Simulation summary

Calculations on C11b Cr2Al (I4/mmm) (-0.8% (110) biaxial strain) with HISS yield a volume per atom of 12 Å³/atom. With LDA, we obtain for Hf3BN2 (Immm) (-2.25% (001) biaxial strain) a DOS near E_F (about ±0.2 eV) of 0.255 states/eV per atom, a strain energy per atom of 22.03 meV per atom and a direction-averaged in-plane stress σ_ip (positive for tension) of -13.57 GPa. Calculations on CsRb3Tl2In2Te4 (Pm) with LDA yield a volume per atom of 39 Å³/atom. With HSE06, we obtain for GaRhF6 (R-3) (fixed InRhF6 cell) a computed bandgap energy of 3.4 eV. With HSE06+D3, we obtain for ordered BCl0.5Br2.5 (Pm) a minimum first-shell coordination distance d_min of Cl of 1.728 Å and a distance from Cl to its farthest first-shell neighbor of 1.728 Å. With DD-r²SCANH, we obtain for ordered BeSnP1.5As0.5 (C2) (-1.2% (001) biaxial strain) a computed minimum direct band gap of 1.709 eV. With HSE06, we obtain for AgCoSe2 (C2/m) a volume per atom of 20 Å³/atom. With HSEsol, we obtain for Cu2SiS3 (Imm2) a computed minimum direct band gap of 1.206 eV, a G_VRH of 38.59 GPa, a VRH Young's modulus of 101.4 GPa, a Poisson's ratio from the Hill-averaged bulk and shear moduli of 0.314, a polycrystalline longitudinal sound velocity of 5.930 km s⁻¹ and a transverse sound velocity v_t of the polycrystalline aggregate of 3.090 km s⁻¹. Experiment gives Cu2SiS3 (Cc) a band gap of 2.56 eV (powder). With PBEsol, we obtain for CuSi2P3 (Imm2) (-3% (100) biaxial strain) a strain energy per atom of 21.33 meV per atom and a direction-averaged in-plane stress σ_ip (positive for tension) of -6.404 GPa. With r2SCAN, we obtain for Rh3PtGa2 (P-3m1) a density ρ of 12.67 g/cm³, a mean nearest-neighbour distance of 2.559 Å, a lattice parameter a of 4.280 Å, a unit-cell edge length c of 5.313 Å and a mean distance between the platinum site and the 14 closest atoms of 2.800 Å. Calculations on defect chalcopyrite CdAl2Se4 (fixed MgAl2Se4 cell) with Hartree-Fock (remark: without LO-TO splitting) yield a highest-frequency Γ mode without LO–TO splitting of 389 cm⁻¹. Calculations on In6N3PAs2 (P31m) (at 4 GPa) with r2SCAN (remark: without LO-TO splitting) yield a highest-frequency Γ mode without LO–TO splitting of 520 cm⁻¹. With HSE06, we obtain for Cu3Pt (Pm-3m) a computed bandgap energy of 0.0 eV. When it is measured, the band gap is 0 eV (ordered L1_2, metallic, no gap). With HSE06, we obtain for CaMg2Au2 (I4/mmm) a volume per atom of 23 Å³/atom. Calculations on rhombohedral perovskite KNbO3 (uniaxial strain ∥ [1-100]: +0.75%) with r2SCAN (remark: doubtful: the cells may differ in a second way, such as a distortion that only some of them made, so their differences needn't come from the stated change; without LO-TO splitting) yield a highest-frequency Γ mode without LO–TO splitting of 595 cm⁻¹. As measured, unstrained KNbO3 (R3m) has a highest zone-centre phonon of 600 cm⁻¹ (A1(TO) frequency). Calculations on ordered Mg0.5Zn0.5Cu2 (F-43m) with r2SCAN yield a volume per atom of 13 Å³/atom.